## Na2Mg2SbAs (space group Pmma), (110) surface, 9.0 Å film
r²SCAN results
IP: 4.20 eV

## ZrSn$_{3}$S$_{8}$ (space group P2/m), 2D sheet, 1 layer
HSE06@PBE results
IP: 7.25 eV

## AlTaO$_{4}$(001) (space group C2/m), 6.2 Å film
r²SCAN results
IP: 7.14 eV

## Si2GeSn (space group P3m1), (11-20) surface, 8.2 Å film, hydrogen-capped
PBE results
IP: 4.77 eV

## coloradoite (HgTe), (110) surface, 9.4 Å film
PBE results
IP: 4.99 eV
lab value: HgTe (F-43m): ionisation energy = 5.5 eV (photoelectric threshold)

## ScInAlN$_{3}$(11-20) (space group P3m1), 9.4 Å film
PBEsol results
IP: 4.24 eV

## MgZnTe$_{2}$(11-20) (space group P3m1), 11.2 Å film
r²SCAN+rVV10 results
IP: 5.80 eV

## SiGeO$_{4}$(100) (space group P2$_{1}$), 4.3 Å film
PBE results
IP: 7.97 eV

## YInTeSe (space group R3m), (11-20) surface, 6.3 Å film
LDA results
IP: 4.47 eV

## InGa3Se4 (space group P21/m), sheet, 3 layers
PBE+D3(BJ) results
remark: doubtful
IP: 5.32 eV

## GaN, (110) slab, about 8 Å thick, with Al for the outermost Ga
WC results
IP: 5.38 eV

## rock-salt ScN(001) (space group Fm-3m), 4.5 Å film
r²SCAN results
IP: 3.42 eV

## chalcopyrite CuGaSe$_{2}$(110) (space group I-42d), 4.0 Å film
PBE results
IP: 5.57 eV

## LiSbSe2 (space group Cm), (010) surface, 5.6 Å film
LDA results
IP: 4.87 eV

## SnGeSe$_{4}$ (space group P2/m), 2D sheet, 1 layer
rev-vdW-DF2 results
IP: 5.91 eV

## HfTi$_{2}$Si$_{3}$C$_{6}$(010) (space group Cm), 9.7 Å film
PBE results
IP: 4.29 eV

## In2Ga3As5 (space group R3m), (11-20) surface, 6.2 Å film
PBEsol results
IP: 4.99 eV

## BiSbSTe2 (space group R3m), sheet, 3 layers
PBE+D3(BJ) results
remark: doubtful
IP: 5.91 eV

## orthorhombic GeS (space group Pnma), sheet, 3 layers
r²SCAN+rVV10 results
IP: 5.12 eV
lab value: GeS (orthorhombic (GeS-type, Pnma)): ionisation energy = 5.7 eV (photoemission)

## PbSnO$_{2}$ (space group P4mm), 2D sheet, 1 layer
LDA results
remark: doubtful
IP: 4.77 eV

## B$_{2}$NP(11-20) (space group R3m), 8.7 Å film
revPBE results
IP: 4.74 eV

## Lu$_{4}$S$_{5}$O(100) (space group C2), 19.6 Å film
PBEsol results
IP: 5.59 eV

## hexagonal GaTe, 2D sheet, 3 layers
PBEsol+D3 results
IP: 4.66 eV
lab value: GaTe (C2/m): ionisation energy = 4.95 eV

## BiSb5Se3Te6 (space group Cm), sheet, 2 layers
LDA results
IP: 5.15 eV